vdW-DF-cx run on perovskite KZnF3 finished: calculated electronic band gap = 3.84 eV
QSGW with the vertex run on KSbSe2 (P-1, No. 2), based on the r²SCAN-rVV10 crystal structure finished: calculated electronic band gap = 2.59 eV
B3LYP run on 1T-TiSe2 (remark: it relaxed far from the starting structure) finished: calculated electronic band gap = 0.72 eV; vs expt.: band gap 0.07 eV (1T, normal state (1x1x1), 300 K, earlier equilibrium experiments)
PBE0 run on Ca4GdO(BO3)3 (Cm) finished: calculated electronic band gap = 6.87 eV
r2SCAN, corrected for spin-orbit coupling run on orthorhombic CsPbBr3 finished: calculated electronic band gap = 1.27 eV
HSE06+D3 run on TiOBr (Pmmn, No. 59) finished: calculated electronic band gap = 2.14 eV; vs expt.: band gap 2.0 eV (single crystal, transmittance edge)
r2SCANh run on Tl4Ta2S11 (P-1, No. 2), based on the r²SCAN-rVV10 crystal structure finished: calculated electronic band gap = 2.15 eV
hybrid DFT (HSE06) run on B3 AlAs finished: calculated electronic band gap = 2.10 eV; vs expt.: band gap 2.16 eV (cubic, indirect)
r2SCAN0 run on EuVO4 (I41/amd), on the r2SCAN structure finished: calculated electronic band gap = 4.86 eV
G0W0@r2SCAN, plus r2SCAN's shift by spin-orbit coupling run on RbSc(SeO3)2 (P63mc, No. 186), at the r²SCAN equilibrium geometry finished: calculated electronic band gap = 7.34 eV; vs expt.: optical gap 4.9 eV (298 K, UV-vis diffuse reflectance)
hybrid DFT (HSE06) run on CsYZnSe3 (Cmcm, No. 63), based on the r²SCAN-rVV10 crystal structure finished: calculated electronic band gap = 3.06 eV; vs expt.: band gap 2.41 eV (orthorhombic, single crystal, (010) face)
r2SCANh run on TbScO3 (Pnma, No. 62), at the r²SCAN equilibrium geometry (remark: 4f levels left out) finished: calculated electronic band gap = 6.03 eV; vs expt.: TbScO3 (Pnma): band gap 5.61 eV (film, ellipsometry)